| crystal | symmetry | case | method | remark | result | experiment |
|---|---|---|---|---|---|---|
| LaInF6 | Fm-3m | electrons | HSE06 with spin–orbit coupling | - | Seebeck coefficient α for a doping density of 1e+18/cm³ at 900 K -589 μV/K; Seebeck coefficient α for a doping density of 1e+19/cm³ at 900 K -391 μV/K; Seebeck coefficient α for a doping density of 1e+20/cm³ at 900 K -202 μV/K; Seebeck coefficient α for a doping density of 1e+21/cm³ at 900 K -66 μV/K | - |
| tetragonal CoPd12Cu3 | No. 123 | - | r2SCAN with spin–orbit coupling | - | magnetocrystalline anisotropy constant 0.30 MJ/m³; anisotropy energy E_ani 0.43 meV per magnetic atom; spin magnetization 0.18 T | - |
| monoclinic PtAuF6 | No. 15 | Mössbauer hyperfine parameters of 197Au | r2SCAN | - | QS(Au) 3.55 mm/s; gold electric field gradient (Vzz) 31.9 ×10²¹ V/m²; EFG asymmetry parameter η at the Au site 0.57 | - |
| tetragonal HfNiPtCu | No. 119 | - | r2SCAN | - | platinum electric field gradient (Vzz) 2.55 ×10²¹ V/m²; EFG asymmetry parameter η at the Pt site 0.00 | - |
| MnCo3Zn2 | Cmmm | - | r2SCAN with spin–orbit coupling | - | m_orb(Mn) for M ∥ c 0.015 μB; μ_orb of Mn (spins ∥ b) 0.015 μB | - |
| α-quartz germanium dioxide | No. 152 | P–Y complex (P_Ge–Y_Ge) | HSE06 | Y_Ge can rearrange into a lower defect | binding energy for P_Ge (q = +1) + Y_Ge (q = 0) → (P_Ge–Y_Ge) (q = +1) (energy cost of separating the pair) 0.86 eV; binding energy for P_Ge (q = +1) + Y_Ge (q = -1) → (P_Ge–Y_Ge) (q = 0) (energy cost of separating the pair) 1.35 eV | - |
| marcasite-type ruthenium diantimonide | No. 58 | on the r2SCAN structure | G0W0@HSE06 | - | computed electronic band gap 0.5 eV | band gap 0.29 eV (marcasite, single crystal, electrical resistivity) |
| trigonal Y2SiI2 | No. 164 | - | r2SCAN+rVV10 shifted to the HSE06 gap | - | absorption coefficient at 589 nm from direct transitions 30 per μm | - |